Computed values

Task: estimate the HSE06 hybrid DFT result for orthorhombic BaBr2 (space group Pnma).
Answer: formation enthalpy -2.5 eV/atom
As measured, it has a formation enthalpy of -757.3 kJ/mol (298 K).

Task: estimate the r2SCAN meta-GGA result for IrS$_{2}$ (space group #62).
Answer: formation enthalpy -0.5 eV/atom
In experiments on it, the formation enthalpy is -133 kJ/mol (298 K).

Q: What does HSE06 hybrid DFT give for CdI2-type FeI$_{2}$?
A: The formation enthalpy is -0.6 eV/atom.
In the lab, FeI2 (P-3m1) shows a formation enthalpy of -0.39 eV/atom (298 K).

Q: What does r2SCAN+D4 give for L21 Pd$_{2}$HfIn?
A: The formation enthalpy is -0.7 eV/atom.

Task: estimate the r2SCAN+rVV10, corrected for spin-orbit coupling result for TlTaS$_{3}$ (space group #62).
Answer: formation enthalpy -0.9 eV/atom

Task: estimate the DFT (PBEsol) result for B2 YIr (space group Pm-3m).
Answer: formation enthalpy -0.7 eV/atom
In experiments on it, the formation enthalpy is -132 kJ/mol, or -0.683 eV/atom (powder, direct synthesis calorimetry at 1473 K).

Task: estimate the LAK result for LaPdBi (space group F-43m).
Answer: formation enthalpy -1.0 eV/atom

Task: estimate the rVV10 result for ReCl$_{3}$ (space group #166).
Answer: formation enthalpy -0.8 eV/atom
In the lab, ReCl3 (R-3m) shows a formation enthalpy of -789 kJ/mol for Re3Cl9 (hexagonal, 298 K).

Q: What does DFT-LDA give for columbite NiNb$_{2}$O$_{6}$?
A: The formation enthalpy is -2.5 eV/atom.

Q: What does BLYP give for Er$_{2}$CdS$_{4}$ spinel?
A: The formation enthalpy is -1.8 eV/atom.

Q: What does revPBE+D3 give for CsNbB$_{2}$O$_{6}$ (space group #31)?
A: The formation enthalpy is -2.4 eV/atom.

Task: estimate the r2SCAN+rVV10, corrected for spin-orbit coupling result for stannite-type Cu$_{2}$CdSnSe$_{4}$.
Answer: formation enthalpy -0.4 eV/atom

Task: estimate the DFT (PBEsol) result for NaBaP$_{3}$O$_{9}$ (space group #19).
Answer: formation enthalpy -2.5 eV/atom

Task: estimate the r2SCAN, corrected for spin-orbit coupling result for double perovskite Ca$_{3}$WO$_{6}$.
Answer: formation enthalpy -3.1 eV/atom
Measurements on Ca3WO6 (P21/c) find a formation enthalpy of -2933 kJ/mol (298 K).

Task: estimate the BEEF-vdW result for rutile (TiO$_{2}$).
Answer: formation enthalpy -3.0 eV/atom
As measured, it has a formation enthalpy of -945 kJ/mol, or -3.26 eV/atom (rutile, 298.15 K).

Q: What does r2SCAN+rVV10 give for PbVO$_{3}$Cl (space group #62)?
A: The formation enthalpy is -2.1 eV/atom.

Q: What does revPBE give for witherite (BaCO$_{3}$)?
A: The formation enthalpy is -2.2 eV/atom.
Measurements on BaCO3 (Pnma) find a formation enthalpy of -291.3 kcal/mol (witherite, single crystal, 298 K).

Task: estimate the DFT (PBE) result for Lu5Sn3 (space group P63/mcm).
Answer: formation enthalpy -0.6 eV/atom

Q: What does BEEF-vdW give for chalcopyrite ZnGeP2 (space group I-42d)?
A: The formation enthalpy is -0.2 eV/atom.
In the lab, ZnGeP2 (I-42d) shows a formation enthalpy of -96.7 kJ/mol.

Q: What does HSE06 hybrid DFT give for InBr (space group #63)?
A: The formation enthalpy is -0.7 eV/atom.
Experiment gives it a formation enthalpy of -0.9084 eV/atom (298 K).

Q: What does r2SCAN meta-GGA give for alpha-NbO$_{2}$?
A: The formation enthalpy is -2.8 eV/atom.
In the lab, NbO2 (I41/a) shows a formation enthalpy of -796 kJ/mol (298 K, thermochemical tables).

Q: What does r2SCAN+rVV10, corrected for spin-orbit coupling give for skutterudite LaOs$_{4}$Sb$_{12}$?
A: The formation enthalpy is -0.3 eV/atom.

Task: estimate the r2SCAN meta-GGA result for spinel ZnCo$_{2}$O$_{4}$.
Answer: formation enthalpy -1.5 eV/atom

Q: What does DFT-LDA give for rock salt RbBr (space group #225)?
A: The formation enthalpy is -1.8 eV/atom.
Experimentally, it has a formation enthalpy of -389 kJ/mol (298 K).

Task: estimate the HSE06 hybrid DFT result for Cd4As2Br3 (space group Pa-3).
Answer: formation enthalpy -0.6 eV/atom

Task: estimate the r2SCAN+D4 result for natisite-type Li$_{2}$TiGeO$_{5}$.
Answer: formation enthalpy -2.6 eV/atom

Q: What does revPBE+D3 give for Na$_{3}$Li(SO$_{4}$)$_{2}$·6H$_{2}$O (space group #161)?
A: The formation enthalpy is -1.4 eV/atom.

Task: estimate the DFT (PBE) result for B19 TiPd.
Answer: formation enthalpy -0.5 eV/atom

Q: What does MS2 give for cotunnite (PbCl$_{2}$)?
A: The formation enthalpy is -1.2 eV/atom.
When it is measured, the formation enthalpy is -359.5 kJ/mol, or -1.242 eV per atom (at 298 K).

Q: What does HSE06 hybrid DFT give for hexagonal P4O10 (space group R3c) (remark: it relaxed far from the starting structure)?
A: The formation enthalpy is -2.0 eV/atom.
In experiments on it, the formation enthalpy is -2984 kJ/mol (hexagonal, single crystal, 298.15 K, relative to white phosphorus).

Q: What does vdW-DF-cx give for chalcopyrite ZnSnP$_{2}$?
A: The formation enthalpy is -0.2 eV/atom.
Experiment gives it a formation enthalpy of -86.6 kJ/mol.

Q: What does MS2 give for CdI2-type SnSe$_{2}$?
A: The formation enthalpy is -0.4 eV/atom.
In the lab, SnSe2 (P-3m1) shows a formation enthalpy of -124.7 kJ/mol (298 K).